{"compound": "BaSiN2", "space_group": "I-42d, tetragonal", "method": "DFT (r2SCAN)", "calculated band gap [eV]": 2.57, "measured": "BaSiN2 (Cmce): optical gap 4.1 eV (roughly, at an unstated temperature)"}
{"compound": "Hf2ZrS3Se3", "space_group": "P3m1, trigonal", "system": "at p = 1 GPa", "method": "GLLB-SC", "calculated band gap [eV]": 0.84}